Formula; Symmetry; System; Functional; Remark; Result; measured
PuBi; Fm-3m; -; r2SCAN; not the ground state; E_form -0.8 eV atom⁻¹; formation enthalpy = -117 kJ/mol (298 K)
NaY2AgSe4; P2/m; -; DD-r2SCANH; -; "calculated largest energy gap near the Fermi level 2.909 eV; calculated HOMO-LUMO gap 2.909 eV"; -
VPd2NiGe2; P21/m; (100) surface, 18.6 Å film; r2SCAN+rVV10; -; electron work function 4.7 eV; -
TiS3; P21/m; Ni atom occupying a S lattice site (site 3 of 3), 1 in every 24 substituted; DD-r2SCANH; -; "calculated largest energy gap near the Fermi level 1.316 eV; calculated HOMO-LUMO gap 1.316 eV"; undoped TiS3 (P21/m): band gap = 0.9 eV (77 K, photocurrent spectroscopy)
Nb6WZn; I4/mmm; neutral W vacancy, 32-atom cell; PBEsol; -; density of states N(E) averaged over approximately EF ± 0.4 eV 1.015 states/eV per atom; -
NbTe2Se; Pm; -; SevenNet-0 (machine-learned potential); doubtful: it includes the strain energy of another functional's geometry; E_form -0.5 eV atom⁻¹; -
W4Mn; I4/m; -; r2SCAN; -; volume per atom 15 Å3/atom; -
Y3Au5; P-62m; (10-10)-oriented surface, 18.9 Å thick layer; r2SCAN+SOC; -; electron work function 3.5 eV; -
Zr2Ni2Sn; P42/mnm; (100)-oriented surface, 7.0 Å thick layer; r2SCAN; -; electron work function 3.7 eV; -
SrMnO3; Pm-3m; -; vdW-DF2; -; calculated VBM–CBM gap 0.0 eV; SrMnO3 (4H hexagonal perovskite, P63/mmc): band gap = 2.5 eV (film, UV-Vis transmission)
baddeleyite TiO2; -; (010)-oriented surface, 9.7 Å thick layer; HSE06; -; EA 1.7 eV; TiO2 (phase not stated): electron affinity = 3.9 eV
Ti6CuZn; P4/mmm; neutral Ti vacancy (next to 2 Cu, 8 Ti and 2 Zn), 32-atom cell; r2SCAN; doubtful: the average over energy may be far from the value at the Fermi level itself, and can even change the other way; density of states N(E) averaged over approximately EF ± 0.4 eV 1.278 states/eV per atom; -